intermetallic Ni<sub>3</sub>Cu<sub>4</sub> (space group I4/mmm) was studied in MACE-MPA-0 (machine-learned potential), where its V/N equals 11.5 Å³/atom.

Within PBE, 33R-SiC is found to have a V/N of 10.5 Å³/atom. Measurements on SiC (P3m1) find a volume of 10.34 Å³/atom (diffraction).

Within HSE06, PbSe (lead selenide) (space group Cmcm) is found to have a calculated electronic band gap of 1.25 eV. Experimentally, PbSe (phase not stated) has a band gap of 0.27 eV (bulk).

Within r2SCAN, In<sub>2</sub>Ga<sub>3</sub>Sb<sub>5</sub> (indium gallium antimonide) (space group Imm2) ([100] axis strained uniaxially by -2.4%) is found to have a cell parameter a of 4.350 Å, a cell length b of 22.35 Å, a c of 6.357 Å, a mass density of 5.630 g cm⁻³, an average nearest-neighbor distance of 2.684 Å and a shortest Ga–neighbor distance in the first coordination shell of 2.653 Å.

Within PBE, Sr<sub>2</sub>TaSnO<sub>6</sub> (strontium tantalum tin oxide) (space group P4/mmm) (under 4.5 GPa) is found to have a cell parameter a of 4.094 Å, a c of 8.226 Å, a mass density of 6.877 g cm⁻³, an average nearest-neighbor distance of 2.185 Å and a volumetric strain of -3.508 %.

Within PBE, ZrNb<sub>3</sub>Mo<sub>2</sub>N<sub>6</sub> (zirconium niobium molybdenum nitride) (space group P3m1) ((0001) in-plane biaxial strain of +2.4%) is found to have a strain along the (0001) plane normal of -1.136 %.

PtNi<sub>3</sub>GeSi<sub>3</sub> (space group Pm) was studied in r2SCAN (remark: doubtful: it includes the strain energy of another functional's geometry), where its ΔE<sub>f</sub> equals -0.46 eV per atom.

Within PBE, SrSnNbTiO6 (space group F-43m) is found to have a V/N of 12.9 Å³/atom.

Within PBE, HfMoS<sub>5</sub> (hafnium molybdenum sulfide) (space group I4mm) (under 3 GPa) is found to have a calculated electronic band gap of 0.00 eV.

Within r2SCAN, GaAl<sub>2</sub>As<sub>2</sub>Bi (space group P3m1) is found to have a mass density of 5.185 g cm⁻³, an average nearest-neighbor distance of 2.503 Å, a cell parameter a of 4.167 Å, a c of 10.27 Å and an avg. NN distance at the Bi site (4 neighbors) of 2.668 Å.

Within PBE, TaNbP<sub>2</sub> (tantalum niobium phosphide) (space group C2) ((010) in-plane biaxial strain of +0.5%) is found to have a cell parameter a of 4.751 Å, a cell length b of 11.36 Å, a c of 7.508 Å, a mass density of 8.699 g cm⁻³, an average nearest-neighbor distance of 2.539 Å and a shortest Nb–neighbor distance in the first coordination shell of 2.538 Å.

Within PBEsol, SnSi<sub>2</sub>O<sub>6</sub> (space group C222) (same cell size and shape as GeSi<sub>2</sub>O<sub>6</sub>) (remark: doubtful) is found to have a reciprocal of the direction-averaged inverse hole effective mass of 2.113 m₀.

PbAl<sub>2</sub>SnO<sub>6</sub> (lead aluminum tin oxide) (space group R32) was studied in PBEsol, where its ΔE<sub>f</sub> equals -2.10 eV per atom.

NaLiNb<sub>2</sub>O<sub>6</sub> (sodium lithium niobium oxide) (space group R3) was studied in PBE (remark: doubtful), where its conduction-band effective mass equals 1.57 m₀.

Within WC, SnSi4 (space group Cm) (+0.5% biaxial strain in the (010) plane) is found to have an E<sub>strain</sub> of 0.608 meV/atom and a mean in-plane normal stress in the tension-positive convention of 0.841 GPa.

Cd<sub>3</sub>ZnSe<sub>4</sub> (cadmium zinc selenide) (space group Pm) was studied in LDA, where its reciprocal of the direction-averaged inverse hole effective mass equals 0.135 m₀.

Within SCAN, TiN (titanium nitride) is found to have a V/N of 9.5 Å³/atom. Experimentally, it has a volume of 9.49 Å³/atom (diffraction).

InGa<sub>2</sub>N<sub>3</sub> (indium gallium nitride) (space group P3m1) was studied in LDA, where its calculated electronic band gap equals 0.32 eV.

TaNb<sub>2</sub>C<sub>3</sub> (tantalum niobium carbide) (space group Immm) was studied in r2SCAN, where its V/N equals 11.2 Å³/atom.

TaNbC<sub>2</sub> (tantalum niobium carbide) (space group P-6) (same cell size and shape as TaNbN<sub>2</sub>) was studied in r2SCAN+rVV10+SOC, where its near-Fermi-level density of states (DOS, window half-width ≈ 0.4 eV) equals 0.476 states/eV per atom.

Mg<sub>2</sub>ZnO<sub>3</sub> (magnesium zinc oxide) (space group C2/m) ((001) in-plane biaxial strain of -2%) was studied in PBEsol, where its cell parameter a equals 9.288 Å, its cell length b equals 4.145 Å, its c equals 6.042 Å, its mass density equals 4.856 g cm⁻³, its average nearest-neighbor distance equals 2.069 Å and its shortest Mg–neighbor distance in the first coordination shell equals 2.064 Å.

Within PET-OMat-S (machine-learned potential), intermetallic Ag<sub>3</sub>Au<sub>3</sub>Sn<sub>2</sub> (space group R-3m) (remark: without LO-TO splitting) is found to have a highest Γ-point phonon frequency of 115 cm-1.

Within r2SCAN+D3(BJ), Li<sub>2</sub>NF (space group P-6m2) (under 5 GPa) is found to have a near-Fermi-level density of states (DOS, window half-width ≈ 0.2 eV) of 0.099 states/eV per atom.

Within MACE-MPA-0+D3(BJ) (machine-learned potential), CsRbAu2O4 (space group Amm2) (remark: doubtful: it relaxed to a cell whose proportions differ from the given one's by over 8%) is found to have a shear modulus (VRH average) of 15.23 GPa, a Young's modulus (Voigt–Reuss–Hill average) of 40.03 GPa, a VRH Poisson's ratio of 0.314, a polycrystalline longitudinal elastic wave velocity v<sub>l</sub> of 3.039 km/s, an aggregate shear-wave velocity V<sub>S</sub> of 1.582 km/s and a θ<sub>D</sub> from the mean sound velocity of 185.2 K.